[GGA-PBE] YScO3 (R32, #155) (remark: without LO-TO splitting): highest Γ-point phonon frequency = 589 cm-1
[WC] GeSb2Se2Te2, two-dimensional crystal (remark: doubtful): ionisation energy = 5.81 eV
[DFT-LDA] PbMgSe2 (P3m1, #156): average volume per atom = 30.6 Å3/atom
[DFT-LDA] PbSi2S (Cm, #8): density of states N(E) averaged over approximately EF ± 0.4 eV = 0.258 states/eV per atom, arithmetic mean of the Voigt and Reuss shear moduli = 14.58 GPa, Hill Young's modulus EH = 36.14 GPa
[LAK] WReS4 (P21/m), at 1 GPa: calculated band-gap energy = 0.00 eV
[LAK] CuPtCo (P3m1, #156), under biaxial strain of +1.6% in the (0001) plane, other dimensions fixed: density of states N(E) averaged over approximately EF ± 0.2 eV = 0.661 states/eV per atom, Fermi-surface average of vF = 4.589 10⁵ m/s, near-EF spin polarization = -52.33 %, highest spin magnetic moment among all atomic sites = 2.181 μ_B
[AM05] InGaN2 (P3m1), +1.5% biaxial strain in the (11-20) plane: total energy per atom referenced to zero strain = 5.036 meV per atom, average in-plane normal stress (+ tensile, − compressive) = 3.955 GPa
[DFT-LDA] tetragonal ZrOS (P4/nmm), +1.5% biaxial strain in the (001) plane, other dimensions held: electron effective mass m* = 0.41 m₀
[GGA-PBE] InLaSb (I4_1md, #109), at 1 GPa: density of states N(E) averaged over approximately EF ± 0.2 eV = 0.418 states/eV per atom
[GGA-PBEsol] Ta3SbO10 (Pmm2, #25), -1.2% [001] uniaxial strain: harmonic average of the effective mass of holes over crystal directions = 1.897 m₀, total energy per atom referenced to zero strain = 1.869 meV per atom, uniaxial normal stress (compression negative) = -3.483 GPa
[GGA-PBE] AlBN2 (P3m1, #156), biaxially strained by -1.2% in the (0001) plane: total energy per atom referenced to zero strain = 4.209 meV per atom, average in-plane normal stress (+ tensile, − compressive) = -6.755 GPa
[GFN1-xTB (tight binding)] Mo4S6SeTe (P3m1) (remark: doubtful: it relaxed to a cell whose proportions differ from the given one's by over 8%): electron effective mass m* = 0.87 m₀
[SevenNet-0 (machine-learned potential)] Hf2N2O (P-3m1, #164): average volume per atom = 12.0 Å3/atom
[r²SCAN] ZrCoP2 (P4/nmm, #129): average volume per atom = 14.3 Å3/atom
[PBE0@PBE] SbSeI (Pnma, #62): calculated direct gap Eg,dir = 2.609 eV
[r²SCAN] AlRbF4 (P4/mbm, #127): average volume per atom = 13.6 Å3/atom [measured: volume = 13.74 Å³/atom (diffraction)]
[r²SCAN] VTa3O10 (Pm, #6), -2% [100] uniaxial strain: average volume per atom = 13.2 Å3/atom
[r²SCAN] SnGePb6 (P-42m, #111), biaxially strained by -0.75% in the (001) plane: density of states N(E) averaged over approximately EF ± 0.2 eV = 0.217 states/eV per atom, total energy per atom referenced to zero strain = 0.579 meV per atom, average in-plane normal stress (+ tensile, − compressive) = -0.312 GPa
[GGA-PBEsol] Sn3SeTe2 (C2/m, #12), using the Ge3SeTe2 cell parameters: density of states N(E) averaged over approximately EF ± 0.4 eV = 0.175 states/eV per atom
[PET-OMat-S (machine-learned potential)] wurtzite LiF: frequency of the lowest Γ-point optical mode (negative values denote imaginary frequencies) = 136.3 cm-1
[PBEsol+D3(BJ)] SeO2 (Pmc21): calculated band-gap energy = 3.45 eV
[TPSS] NbHf2VC4 (Pmmm, #47), biaxially strained by -2% in the (001) plane: density of states N(E) averaged over approximately EF ± 0.2 eV = 0.367 states/eV per atom
[MACE-MPA-0 (machine-learned potential)] Ni4PtFeMn2 (Pmm2, #25), biaxially strained by -1.5% in the (010) plane: total energy per atom referenced to zero strain = 4.909 meV per atom, average in-plane normal stress (+ tensile, − compressive) = -4.426 GPa
[PBE+D3(BJ)] AlAsS2Se2 (P-4, #81), -1% [110] uniaxial strain: lattice constant c = 8.406 angstrom, mass per unit volume = 3.451 g/cm³, mean nearest-neighbor separation = 2.287 angstrom, distance from aluminum to the closest atom in its first coordination shell = 2.276 angstrom, first-shell Al bond distance (max.) = 2.416 angstrom, mean ε_trans = 0.487 %